DFT results

Formula; Symmetry; System; Functional; Remark; Result; observed
CaNiF6; R-3; -; CAM-B3LYP; -; "theoretical widest DOS gap near the Fermi level EF 7.937 eV; theoretical energy of the lowest unoccupied state relative to the highest occupied state 7.937 eV"; -
In2AsSb; Pm; -; HISS; -; "theoretical widest DOS gap near the Fermi level EF 0.312 eV; theoretical energy of the lowest unoccupied state relative to the highest occupied state 0.312 eV"; InAs0.50Sb0.50 (alloy, zinc blende, F-43m): band gap = 0.11 eV (film, 5 K, magneto-infrared transmission)
monoclinic LaO4V; -; -; HSE06; -; "theoretical widest DOS gap near the Fermi level EF 5.271 eV; theoretical energy of the lowest unoccupied state relative to the highest occupied state 5.271 eV"; band gap = 3.5 eV (monoclinic monazite, powder)
Y2In3Al3N8; P-4; neutral O interstitial, 32-atom cell; HSE06; -; "theoretical widest DOS gap near the Fermi level EF 1.440 eV; theoretical energy of the lowest unoccupied state relative to the highest occupied state 1.440 eV"; -
CaF2; Fm-3m, #225; substitutional ruthenium on the calcium site (RuCa), 1 in 8; HSE06; doubtful; theoretical widest DOS gap near the Fermi level EF 2.101 eV; undoped CaF2 (Fm-3m): band gap = 12.0 eV (approximate value)
SSb4Te5; -; neutral antimony-on-tellurium antisite defect (SbTe) (site 2 of 3) in a sheet, 40-atom cell; PBEsol; -; "theoretical widest DOS gap near the Fermi level EF 0.451 eV; theoretical energy of the lowest unoccupied state relative to the highest occupied state 0.000 eV"; -
F7NiRb3; P4/mbm, #127; -; PBEsol; -; "theoretical widest DOS gap near the Fermi level EF 0.957 eV; theoretical energy of the lowest unoccupied state relative to the highest occupied state 0.957 eV"; -
BaO3Sn; Imma, #74; substitutional sodium on the barium site (NaBa), 1 in 6; HSE06; -; "theoretical widest DOS gap near the Fermi level EF 2.700 eV; theoretical energy of the lowest unoccupied state relative to the highest occupied state 0.000 eV"; undoped BaO3Sn (perovskite, Pm-3m): band gap = 3.1 eV